First-principles data

At the PET-OMat-S (machine-learned potential) level, orthorhombic Ga3AlSb2As2 in Pmm2 shows a volume per atom of 26.8 A^3/atom. According to PBE, rhombohedral LaSc2YO6 in R32 has an electron effective mass m* of 0.90 m_e. At the LDA level, monoclinic TaNbN2 in C2 (remark: doubtful: it includes the strain energy of another functional's geometry) shows a total energy with respect to the Imm2-ordered phase of -1.126 meV/atom. At the r2SCAN level, orthorhombic Ba3SrZr2O8 in Amm2 shows a longest Ba–X distance (X = first-shell neighbor) of 2.961 Å. According to PBEsol, rhombohedral MgCdSnGeO6 in R3 has a theoretical smallest valence-to-conduction band gap at the same k-point of 1.651 eV. At the PBEsol level, rhombohedral yttrium orthoaluminate in R-3c (P = 2.5 GPa) shows a volume per atom of 9.9 A^3/atom. Experiment gives YAlO3 (P63/mmc) at ambient pressure a volume of 12.34 Å³/atom (diffraction). According to MACE-MPA-0 (machine-learned potential), CuAl3 in C2/m (-1.2% uniaxial strain along [100]) has a lowest Γ-point phonon frequency excluding acoustic modes (imaginary reported as negative) of 86.42 cm⁻¹. At the PBE level, a two-dimensional crystal of Pt2SSe3 (ε_biax = +4.8% in plane) (remark: doubtful) shows an EA of 4.85 eV. At the HSE06@PBE level, orthorhombic Hf3ZrO8 in Pmm2 ((001) biaxial strain, ε = +1.6%) shows a theoretical smallest valence-to-conduction band gap at the same k-point of 6.202 eV. According to AM05, CoPtAl2 in P4/mmm has an average DOS within approximately ±0.2 eV of the Fermi level of 0.402 states/eV per atom, an average band velocity magnitude at EF of 5.621 10⁵ m/s, a spin polarisation of the electronic states near the Fermi level of 7.95 % and a maximum site-projected spin moment of 0.735 μB. At the MACE-MPA-0 (machine-learned potential) level, monoclinic HZO in C2/m ((010) biaxial strain, ε = +1%) shows an elastic strain energy of 2.475 meV/atom and a direction-averaged in-plane stress σip (positive for tension) of 3.510 GPa. At the r2SCAN level, Hf2TiVO8 in Cm (+2% biaxial strain in the (100) plane) shows a magnetization M of 0.08 μB/atom. According to PBE, a two-dimensional crystal of cadmium(II) iodide (remark: doubtful) has a mh* (harmonic average over directions) of 0.672 m_e. At the PBEsol level, monoclinic Cd4S2SeTe in Cm (ε_[010] = -1.5%, uniaxial) shows a longest Cd–X distance (X = first-shell neighbor) of 2.763 Å and a mean transverse normal strain of 0.534 %. According to PBE, orthorhombic TaNb2C3 in Immm ((100) biaxial strain, ε = -1.2%) has a volume per atom of 11.1 A^3/atom. At the PBE0@PBE level, monoclinic HfSi2N4 in Pm shows a theoretical band-gap energy of 4.47 eV. At the PBEsol level, hexagonal titania in P6_422 ((0001) biaxial strain, ε = -2%) shows an elastic strain energy of 3.479 meV/atom and a direction-averaged in-plane stress σip (positive for tension) of -1.359 GPa. At the GLLB-SC level, trigonal Cd3ZnSe4 in P3m1 ([11-20]–[1-100] shear strain: +4.5%) shows an electron effective mass m* of 0.10 m_e. At the PET-OMAD-S (machine-learned potential) level, rhombohedral Ga7PAs5Sb in R3m shows a volume per atom of 23.1 A^3/atom. According to MACE-MPA-0+D3(BJ) (machine-learned potential), orthorhombic NaY2CuS4 in Cmcm (ε_[001] = -0.75%, uniaxial) has a volume per atom of 20.8 A^3/atom. According to PBE, trigonal AuBiO2 in P3m1 has a theoretical smallest valence-to-conduction band gap at the same k-point of 0.901 eV. According to PBEsol, cubic ScNi2 in Fd-3m has a lowest Γ-point phonon frequency excluding acoustic modes (imaginary reported as negative) of 112.4 cm⁻¹. At the PBEsol level, tetragonal Fe2PtNi5 in P4/mmm shows an average DOS within approximately ±0.2 eV of the Fermi level of 0.759 states/eV per atom, a spin polarisation of the electronic states near the Fermi level of -59.70 % and a maximum site-projected spin moment of 2.958 μB. At the PBE0@PBE level, trigonal InGa3Se4 in P3m1 (ε_[11-20] = -0.75%, uniaxial) shows a theoretical band-gap energy of 1.98 eV.